1. tetragonal TiOF2 [No. 123], at 1.5 GPa: LDA atomic volume 13.4 A^3/atom
2. trigonal HfW2N3 [No. 164]: PET-MAD-S 1.6 (machine-learned potential) formation enthalpy -0.52 eV per atom
3. rhombohedral ScBi2AlO6 [No. 146]: PBEsol harmonic mean of the directional hole effective masses 1.025 m_0, Voigt–Reuss–Hill shear modulus 54.79 GPa, E_Hill 146.7 GPa, elastic constant C11 267.3 GPa, elastic constant C12 147.4 GPa
4. tetragonal Mg2HgZnO4 [No. 99]: PBE lattice parameter a 2.989 Å, cell parameter along the c axis 10.60 Å, ρ_calc 6.640 g/cm3, average nearest-neighbour interatomic distance 2.070 Å, shortest Mg–neighbor distance in the first coordination shell 2.009 Å, maximum first-shell Mg–neighbour separation r_max 2.145 Å
5. rhombohedral BaAl2HfO6 [No. 155]: LDA computed E_g 2.98 eV
6. Hf2Sn2TeS3Se4, sheet, +2% biaxial strain in its plane: PBE average electron effective mass 0.72 m_0
7. monoclinic GeCO4 [No. 5]: PBE atomic volume 14.5 A^3/atom
8. trigonal ordered Hg0.5Zn0.5S [No. 156]: PET-OMat-S+D3(BJ) (machine-learned potential) Voigt–Reuss–Hill shear modulus 22.67 GPa, E_Hill 60.63 GPa, elastic constant C11 86.29 GPa, elastic constant C12 46.41 GPa, elastic constant C13 44.63 GPa, elastic constant C33 121.1 GPa
9. orthorhombic ordered InAs0.75Sb0.25 [No. 38]: PBEsol incompressibility 51 GPa
10. ReMoO5 [Cc], +2% biaxial strain in the (100) plane: PBE electronic density of states near the Fermi level (within about 0.4 eV) 0.383 states/eV per atom, strain energy 7.078 meV/atom, average in-plane stress (σ_xx + σ_yy)/2 (tensile > 0) 4.905 GPa
11. monoclinic La2ScInO6 [No. 14], +1.12% [010]/[001] shear strain: PBE average nearest-neighbour interatomic distance 2.191 Å, shortest La–neighbor distance in the first coordination shell 2.381 Å, maximum first-shell La–neighbour separation r_max 3.038 Å
12. cubic Y4Bi3Sb [No. 221]: MACE-MPA-0 (machine-learned potential) (remark: without LO-TO splitting) ω_max(Γ) 148 1/cm
13. rock-salt PbTe [No. 225], +1.5% [001] uniaxial strain, lateral dimensions fixed: HSE03 computed lowest direct band-gap energy E_dir 1.108 eV; vs lab value: unstrained PbTe (rocksalt, Fm-3m): smallest direct gap = 0.32 eV (300 K)
14. rock-salt TiN, +0.5% [111] uniaxial strain: PBE (remark: without LO-TO splitting) ω_max(Γ) 503 1/cm
15. trigonal Mg2CdZn3O6 [No. 156], under biaxial strain of +2% in the (11-20) plane: PBE lattice parameter a 3.129 Å, cell parameter along the c axis 15.57 Å, ρ_calc 5.801 g/cm3, average nearest-neighbour interatomic distance 2.174 Å, shortest Cd–neighbor distance in the first coordination shell 2.360 Å, maximum first-shell Cd–neighbour separation r_max 2.384 Å
16. ferroelectric CsH2PO4: PBEsol (remark: without LO-TO splitting) ω_max(Γ) 2385 1/cm; vs lab value: highest zone-centre phonon = 2680 cm⁻¹ (80 K, Raman)
17. AlBNP [Cm], +0.5% uniaxial strain along [001]: r²SCAN maximum first-shell B–neighbour separation r_max 1.974 Å, mean transverse normal strain -0.132 %
18. cubic Ni [No. 225]: LDA Debye characteristic temperature from elastic data 519.9 K; vs lab value: Debye temperature = 440 K (calorimetric, low-temperature limit)
19. orthorhombic BaPbTi2O6 [No. 38]: PBEsol atomic volume 12.7 A^3/atom
20. orthorhombic WTiO4 [No. 65], -1.2% [001] uniaxial strain: PBE lattice parameter a 6.709 Å, unit-cell edge length b 6.952 Å, cell parameter along the c axis 2.840 Å, ρ_calc 7.414 g/cm3, average nearest-neighbour interatomic distance 1.991 Å, shortest O–neighbor distance in the first coordination shell 1.972 Å
21. CsInNb2O7 [P4/mmm]: PBE atomic volume 15.7 A^3/atom
22. Au2Pb [Fd-3m], -0.8% biaxial strain in the (001) plane: PBEsol (remark: doubtful: the k-mesh, or the interpolation on it, may be too coarse; without LO-TO splitting) ω_max(Γ) 190 1/cm
23. rhombohedral PbMg4SeTe4 [No. 160]: r²SCAN (remark: doubtful) harmonic mean of the directional hole effective masses 1.216 m_0
24. hcp Ru [No. 194]: r²SCAN+rVV10 atomic volume 13.4 A^3/atom; vs lab value: volume = 13.57 Å³/atom (diffraction)
25. CrBiMoSb3 [Pm], +1.2% uniaxial strain along [100]: PBEsol maximum first-shell Mo–neighbour separation r_max 2.818 Å, mean transverse normal strain -0.435 %
26. palmierite-type Ba3Nb2O8 [No. 166]: r²SCAN computed lowest direct band-gap energy E_dir 5.285 eV
27. monoclinic SnWS4 [No. 8]: optB86b-vdW electronic density of states near the Fermi level (within about 0.2 eV) 0.324 states/eV per atom
28. tetragonal RbH8ScN4 [No. 85]: PBE computed E_g 3.20 eV
29. BiSbO4 [P-4m2], at 12 GPa: TPSS electronic density of states near the Fermi level (within about 0.2 eV) 0.145 states/eV per atom
30. trigonal MgZn2O3 [No. 156], under biaxial strain of +1.5% in the (0001) plane: PBE lattice parameter a 3.344 Å, cell parameter along the c axis 15.49 Å, ρ_calc 4.495 g/cm3, average nearest-neighbour interatomic distance 2.009 Å, shortest Mg–neighbor distance in the first coordination shell 2.001 Å, maximum first-shell Mg–neighbour separation r_max 2.008 Å
31. rhombohedral Sc4IrPtGa2 [No. 166], under biaxial strain of +0.8% in the (0001) plane: PBEsol (0001) out-of-plane strain -0.592 %
32. TiNbGe2 [Cmmm]: PBEsol atomic volume 16.0 A^3/atom